At the DFT-PBE level, orthorhombic BaPbHf₂O₆ in Amm2 shows a CBM effective mass of 0.92 m_e.

At the DFT-r2SCAN level, orthorhombic HfVO₄ in P2₁2₁2 shows a maximum spin magnetic moment on a single atom of 1.078 μ_B.

At the DFT-PBEsol level, Mg3CdZn4O8 in Pm (+1% uniaxial strain along [001]) shows a harmonic mean of the directional hole effective masses of 0.669 m_e, a strain energy Es of 0.518 meV per atom and a uniaxial stress (+ tensile, − compressive) of 1.462 GPa.

At the RPBE level, hexagonal CsBa₂PCl₂ in P6̄m2 shows a calculated Eg of 1.40 eV.

According to DFT-r2SCAN, La4Fe3O10 in I4/mmm (remark: doubtful) has a maximum spin magnetic moment on a single atom of 3.423 μ_B.

According to DFT-PBEsol, monoclinic TaRuO₄ in P2₁/c (remark: doubtful) has a near-Fermi-level density of states (DOS, window half-width ≈ 0.4 eV) of 0.562 states/eV per atom and a near-EF spin polarization of -13.86 %.

According to DFT-PBE, HfWO4 in P21 has a length of lattice vector a of 5.080 Å, a b lattice parameter of 5.041 Å, a lattice parameter c of 5.328 Å, a crystallographic density Dx of 10.62 g/cm3, an avg. NN distance rNN of 2.069 Å and a β (conventional cell) of 102.2 degrees.

At the DFT (LDA) level, tetragonal CrBr₂ in P4₂/mnm (remark: doubtful: it includes the strain energy of another functional's geometry) shows a ΔEf of -0.72 eV per atom. In the lab, CrBr2 (monoclinic, C2/m) shows a formation enthalpy of -302.1 kJ/mol (298 K).

At the DFT-PBE level, WMoO4 in Cmmm (+0.75% uniaxial strain along [010]) shows a softest optical mode frequency at q = 0 (negative if unstable) of 147.7 cm⁻¹.

At the DFT-PBEsol level, S2MoO9 in Cmmm shows a V/N of 11.3 Å^3/atom.

According to SevenNet-0 (machine-learned potential), SnO in P63mc (remark: doubtful: it includes the strain energy of another functional's geometry) has a ΔEf of -0.91 eV per atom. As measured, SnO (P4/nmm) has a formation enthalpy of -286 kJ/mol (298 K).

At the PBE+D3(BJ) level, hexagonal ZrCl₃ in P6₃/mcm (-0.75% uniaxial deformation along [11̄00]) shows a V/N of 25.9 Å^3/atom. When unstrained ZrCl3 (C2/m) is measured, the volume is 40.84 Å³/atom (diffraction).

At the SCAN level, hexagonal LuGaO₃ in P6₃/mmc shows a calculated Eg of 2.83 eV.

At the DFT-PBEsol level, B2 CaPd (remark: doubtful) shows a mean Fermi speed of 6.385 10⁵ m/s.

At the DFT-PBEsol level, trigonal AuCu₂ in P3̄m1 shows a ΔEf of 0.09 eV per atom.

According to PET-OMat-S (machine-learned potential), kesterite Cu₂NiSnSe₄ (+1.5% (110) biaxial strain, out-of-plane dimension fixed) has a strain energy Es of 4.267 meV per atom and a ⟨σ∥⟩ (tension positive) of 1.952 GPa.

At the DFT (LDA) level, InAlN2 in P3m1 shows a ΔEf of -0.83 eV per atom.

At the DFT-PBEsol level, orthorhombic LuTiNbAl in Pmm2 shows a near-Fermi-level density of states (DOS, window half-width ≈ 0.2 eV) of 1.172 states/eV per atom and a mean Fermi speed of 2.391 10⁵ m/s.

At the HSE06@PBE level, a sheet of HfZrSe4 (+1% biaxial strain in its plane) shows a calculated direct gap Eg,dir of 1.385 eV.

According to DFT-r2SCAN, YNi2Si2 in I4/mmm (+2% uniaxial strain along [001], other dimensions held) has a near-Fermi-level density of states (DOS, window half-width ≈ 0.2 eV) of 0.619 states/eV per atom.

According to DFT-PBEsol, Ca2BiCl in P3m1 (on the lattice of Ca2SbCl) has a softest optical mode frequency at q = 0 (negative if unstable) of 76.47 cm⁻¹.

At the SevenNet-0+D3(BJ) (machine-learned potential) level, monoclinic Sn₃CO₈ in C2 shows a softest optical mode frequency at q = 0 (negative if unstable) of 57.68 cm⁻¹.

At the PET-OMAD-S (machine-learned potential) level, cubic LiRuCd₂ in Fm3̄m shows a softest optical mode frequency at q = 0 (negative if unstable) of 136.0 cm⁻¹.

At the DFT-PBE level, ScInAlN3 in P3m1 (-2.25% biaxial strain in the (10-10) plane, other dimensions held) shows a calculated Eg of 1.63 eV.

At the PBEsol+D3(BJ) level, Ga2AlP3 in P3m1 shows a CBM effective mass of 0.35 m_e.

At the PET-OMat-S (machine-learned potential) level, hexagonal TaNbC₂ in P6̄m2 (+2.25% (101̄0) biaxial strain, out-of-plane dimension fixed) shows a strain energy Es of 23.30 meV per atom and a ⟨σ∥⟩ (tension positive) of 13.56 GPa.

At the HSE06@PBE level, W2TeO9 in Cmmm (at 5 GPa) shows a calculated direct gap Eg,dir of 3.105 eV.

According to GLLB-SC, trigonal SnZr₃SSe₇ in P3m1 has a CBM effective mass of 0.48 m_e.

At the DFT-PBEsol level, tetragonal VTaC₂ in I4₁/amd shows a V/N of 10.0 Å^3/atom.

At the DFT-PBE level, monoclinic TiSiO₄ in C2 (biaxially strained by +1.5% in the (100) plane) shows a longest center-to-vertex distance in the Ti coordination polyhedron of 1.828 Å.

At the DFT-PBE level, trigonal BeZnSeTe in P3m1 shows a ΔEf of -0.47 eV per atom.

According to PET-OMat-S (machine-learned potential), rhombohedral Sn₂Si₃Ge₅ in R3m has a softest optical mode frequency at q = 0 (negative if unstable) of 35.15 cm⁻¹.